- TiW2SiC4 [P3m1], Ge(C) defect (next to 4 W), 1 in every 16 substituted: r²SCAN (remark: doubtful: the average over energy may be far from the value at the Fermi level itself, and can even change the other way) density of states within about 0.4 eV of the Fermi level 0.438 states/eV per atom
- (100) SnPt2Sr2 surface [C2/c], t_film = 9.8 Å: HSE (remark: doubtful) density of states within about 0.2 eV of the Fermi level 0.283 states/eV per atom
- (010) Mg2SiO4 surface [Fddd], t_film = 9.3 Å: MACE-MPA-0+D3(BJ) (machine-learned potential) surface energy 1.13 J/m2
- (110) Hf3SiC surface [Cmcm], t_film = 13.0 Å: rev-vdW-DF2 density of states within about 0.2 eV of the Fermi level 0.561 states/eV per atom
- WVO5 [P4/n]: r²SCAN onset of strong absorption (10 per μm) 2.698 eV, reflectance at 589 nm 16.94 %, refractive index at 589 nm 2.394, extinction coefficient at 589 nm 0.097, refractive index at 193 nm 1.757, extinction coefficient at 193 nm 1.544
- Pt5Fe [C2/m], Co(Pt) defect (site 2 of 3), 1 in every 40 substituted: GGA-PBEsol density of states within about 0.4 eV of the Fermi level 1.046 states/eV per atom, largest spin moment on one atom 3.167 μB
- perovskite KVF3 [Pm-3m]: PBEsol+U (remark: not the ground state) largest spin moment on one atom 2.397 μB
- VMg2I6 [C2/m], two-dimensional crystal, 2-layer-thick film: HSE12 ionization energy 6.83 eV
- Al2Ag2Sr [P4/nmm]: r²SCAN density of states within about 0.4 eV of the Fermi level 0.498 states/eV per atom
- ordered Sr0.5Ca0.5PtAl3 [Amm2]: GGA-PBEsol density of states within about 0.4 eV of the Fermi level 0.455 states/eV per atom, shear modulus (Hill average) 35.20 GPa, Young's modulus (Hill average) 92.43 GPa, highest zone-centre vibration of the computed cell 347.2 cm⁻¹, energy of mixing from SrPtAl3 and CaPtAl3 in the I4mm structure 2.125 meV/atom, Poisson's ratio (Hill average) 0.313
- Cu4Au5, (001) slab, about 7 Å thick, with lithium in place of the outermost gold: GGA-PBEsol (remark: doubtful) work function 3.39 eV
- Ag2Se [Pnma], (100) surface, 10.5 Å film: HSE (remark: doubtful: the cells may differ in a second way, such as a distortion that only some of them made, so their differences needn't come from the stated change) computed smallest direct gap 1.199 eV; vs experimental value: bulk Ag2Se (P212121): band gap 0.2 eV (polycrystal)